Calculated properties

IrGe (Pnma), r2SCAN-optimized structure | RPA | energy of formation -0.3 eV per atom [experiment: formation enthalpy -66.21 kJ/mol (direct synthesis calorimetry)]
CsYZnSe3 (Cmcm) | HSE | lattice constant a 4.167 Å | lattice constant b 16.155 Å | lattice constant c 10.985 Å [experiment: a = 4.141, b = 15.815, c = 10.928 Å (153 K, diffraction, on the paper's own axes)]
NaInTe2 (I4/mcm) | r²SCAN | cohesive energy 2.75 eV per atom
Ca10Ge16B6O51 (Pba2) | r2SCAN0 | volume 11 Å³ per atom
Na2Zn3(SeO3)4 (C2/c) | rVV10 | volume 14 Å³ per atom [experiment: volume 14.16 Å³/atom (293 K, diffraction)]
layered perovskite Sr2Nb2O7 (Cmc2_1) | HSE06+D3 | lattice constant a 3.929 Å | lattice constant b 26.500 Å | lattice constant c 5.663 Å [experiment: a = 3.933, b = 26.726, c = 5.683 Å (on the paper's own axes)]
Cs2MgSn3Se8 (P212121) | r2SCAN+D3 | volume 34 Å³ per atom [experiment: volume 33.29 Å³/atom (293 K, diffraction)]
β-UO3 | revTPSS | volume 15 Å³ per atom [experiment: UO3 (Pm-3m): volume 18.06 Å³/atom (diffraction)]
SrHI3O9 (P2_1/c) | DFT-LDA | energy of formation -1.2 eV per atom
α-AlH3 | HSE06+D3 | volume 8 Å³ per atom [experiment: AlH3 (Pnnm): volume 9.52 Å³/atom (293 K, diffraction)]
Bi4Si3O12 (I-43d) | revPBE+D3 | isotropic shear modulus 53.4 GPa | isotropic Young's modulus 127 GPa | isotropic Poisson's ratio 0.186 | elastic constant C11 146 GPa | elastic constant C12 27.8 GPa | elastic constant C13 27.8 GPa
Na7Co2O6 (C2/c) | r2SCANh | energy of formation -1.5 eV per atom